Sn2TeBr2 (R-3m) / hybrid DFT (HSE06) / calculated band gap E_g: 1.6 eV
KHgAs (Cmcm) / hybrid DFT (HSE06) / calculated band gap E_g: 1.1 eV [experimental value: KHgAs (P63/mmc): band gap = 0.14 eV (single crystal, thermal activation fit of resistivity)]